Compound	Symmetry	System	Method	Remark	Result	experimental value
VTa₃O₁₀	Pm	external pressure of 5 GPa	GLLB-SC	-	harmonic average of the effective mass of holes over crystal directions 2.952 m₀	-
AlNb₆As	Pm-3	-	LAK	-	heat of formation -0.3 eV/atom	-
Al₂LuScO₆	I-42m	-	GGA-PBE	-	harmonic average of the effective mass of holes over crystal directions 1.142 m₀	-
FeLiNa₃O₃	Cc	-	r2SCAN meta-GGA	-	largest local spin magnetic moment μ_spin 3.540 μ_B	-
NbN	Fm-3m	-	optB88-vdW	-	mean atomic volume 11 Å^3/atom	volume = 10.52 Å³/atom (diffraction)
TaErO₄	I-4m2	-	MACE-MPA-0 (machine-learned potential)	-	mean atomic volume 15 Å^3/atom	TaErO4 (P2/c): volume = 12.17 Å³/atom (diffraction)
ErAl2Ge2	P-3m1	-	PET-OMat-S (machine-learned potential)	-	mean atomic volume 21 Å^3/atom	-
NbCrCN	P3m1	on the lattice of NbWCN	GGA-PBEsol	doubtful	N(E) within ~0.2 eV of E_F 0.235 states/eV per atom; mean carrier speed at the Fermi energy 2.282 10⁵ m/s	-
GaBP₂	P-6m2	-	r2SCAN meta-GGA	doubtful: the gap is so narrow that the bands may be inverted	average electron effective mass 0.12 m₀	-
CaCdAsI	Pmm2	-	MACE-MPA-0 (machine-learned potential)	-	heat of formation -0.8 eV/atom	-
ScInBi2O6	R3	+2.25% shear strain between [0001] and [11-20]	HSE03	-	calculated E_g 3.9 eV	-
HfZrGe₂S₈	Immm	-	GGA-PBE	-	mean atomic volume 22 Å^3/atom	-
PdB	Pnma	-	r2SCAN meta-GGA	-	mean atomic volume 11 Å^3/atom	-
SnMgBi₂O₆	P4/mmm	-	GGA-PBEsol	-	heat of formation -1.5 eV/atom	-
In₂Sc₅N₇	C2/m	-	SevenNet-0 (machine-learned potential)	-	mean atomic volume 12 Å^3/atom	-
B20 CoSi	P213	+0.5% biaxial strain in the (001) plane	DFT-LDA	-	E_strain 0.669 meV/atom; avg. in-plane stress (+ = tension) 2.191 GPa	-
tetragonal BiOCl	P4/nmm	-	PBE+D3(BJ)	without LO-TO splitting	top zone-centre optical mode 466 cm-1	-
LaLiSb₂	P4/nmm	-	GGA-PBEsol	doubtful	N(E) within ~0.2 eV of E_F 0.239 states/eV per atom	-
NiPtGeSi	Pm	(100) in-plane biaxial strain of +1%	PET-OMat-S (machine-learned potential)	-	mean atomic volume 15 Å^3/atom	-
Mo₂W₃HfN₆	P-3m1	-	MACE-MPA-0 (machine-learned potential)	-	isotropic shear modulus μ (Hill approximation) 181.6 GPa; E_VRH 470.1 GPa; C11 588.2 GPa; C12 284.1 GPa; C13 228.8 GPa; C33 782.7 GPa	-
aurivilliusite (Hg₂OI)	-	uniaxial strain ε = -0.8% along [100]	PBE+D3(BJ)	-	longest O bond length in the first coordination shell 2.159 Å; mean ε_trans 0.427 %	-
AlInScN₃	Cm	(001) in-plane biaxial strain of -3.6%	PET-OMAD-S (machine-learned potential)	-	mean atomic volume 13 Å^3/atom	-
TaSi₅C₄Ge₂	P3m1	-	GGA-PBEsol	-	theoretical density 5.317 g cm⁻³; nearest-neighbor distance averaged over all atoms 1.982 Å; cell length a 3.195 Å; unit-cell edge length c 18.18 Å; ⟨d_NN⟩ (Ta site, 3-fold coordination) 2.079 Å	-
Sn₂In₃	Fmmm	(001) in-plane biaxial strain of +0.8%	GGA-PBEsol	-	cell length a 4.415 Å; lattice parameter b 4.818 Å; unit-cell edge length c 24.52 Å; theoretical density 7.410 g cm⁻³; nearest-neighbor distance averaged over all atoms 3.268 Å; smallest first-neighbour distance of tin 3.268 Å	-
L12 Au₃Pd	Pm-3m	under uniaxial strain of +3% in the [001] direction, other dimensions fixed	EAM (force field)	-	E_strain 8.446 meV/atom; uniaxial stress σ (positive in tension) 5.287 GPa	-
LuAl5	P6/mmm	-	MACE-MPA-0 (machine-learned potential)	-	heat of formation -0.1 eV/atom	-
MoWNbSi₆	Fmm2	-	rev-vdW-DF2	-	N(E) within ~0.2 eV of E_F 0.293 states/eV per atom	-
Au₄AgSb	P-6m2	-	GGA-PBE	-	N(E) within ~0.2 eV of E_F 0.318 states/eV per atom	-
B3 AlSb	-	(001) in-plane biaxial strain of +3%	GGA-PBEsol	-	calculated lowest direct bandgap 1.038 eV	unstrained AlSb (F-43m): smallest direct gap = 2.2 eV (Gamma-point gap)
TiZrHf₂Si₄	Pm	(001) in-plane biaxial strain of +1.5%	r2SCAN meta-GGA	-	N(E) within ~0.2 eV of E_F 0.250 states/eV per atom; E_strain 6.488 meV/atom; avg. in-plane stress (+ = tension) 4.174 GPa	-
CdZnNbVO7	P1	-2% biaxial strain in the (001) plane	CHGNet 0.3.0 (machine-learned potential)	-	E_strain 4.023 meV/atom; avg. in-plane stress (+ = tension) -2.140 GPa	-
GaTiCl₆	R3	-	rVV10	-	bulk modulus B 21 GPa	-